At the PET-OMat-S (machine-learned potential) level, orthorhombic ZrPtSi [Pnma] shows a formation energy of -1.2 eV/atom.

According to PBEsol, monoclinic Ga₃P₂As [Cc] has a volume of 21 Å³/atom.

According to PBE, rhombohedral Sr₂LaRuO₆ [R3̄] (+3% (112̄0) biaxial strain) has a net magnetic moment of 0.3 μB/atom.

According to PBEsol, orthorhombic Zr₂Nb₃CN₄ [Immm] (at the lattice parameters of Ti₂Nb₃CN₄) has a density of states within about 0.2 eV of the Fermi level of 0.362 states/eV per atom.

According to HSE06@PBE, In2MoO6 [P-31m] has a calculated band gap of 3.7 eV.

According to PBE, Ti2NbN3 [P-3m1] (-0.5% biaxial strain in the (0001) plane) (remark: doubtful) has an energy relative to the unstrained cell of 1.004 meV/atom.

According to MACE-MPA-0 (machine-learned potential), tetragonal Ti₆MgAlC₂ [P4/mmm] has an elastic constant C44 of 73.93 GPa.

According to LAK, monoclinic Sc₂BiFeO₆ [Cm] has a largest spin moment on one atom of 4.032 μB.

According to PBEsol, rhombohedral Al₄HfZrC₅ [R3m] (+2% (0001) biaxial strain) has a density of states within about 0.4 eV of the Fermi level of 0.168 states/eV per atom, an energy relative to the unstrained cell of 13.35 meV/atom and a mean in-plane stress, positive in tension of 8.811 GPa.

According to SevenNet-l3i5+D3(BJ) (machine-learned potential), orthorhombic HfSiO₄ [Cmmm] has a lowest optical phonon at the zone centre (negative if imaginary) of 151.9 cm⁻¹.

In the lab, CdTe (F-43m) shows a volume of 34.01 Å³/atom (diffraction). At the PBE+D4 level, hexagonal CdTe [P6₃/mmc] shows a volume of 34 Å³/atom.

According to rigid-ion Morse (force field), rhombohedral Mg₂Zn₃O₅ [R3̄m] (uniaxial [112̄0] strain of +1%) has an energy relative to the unstrained cell of 0.773 meV/atom and a uniaxial stress, positive in tension of 2.654 GPa.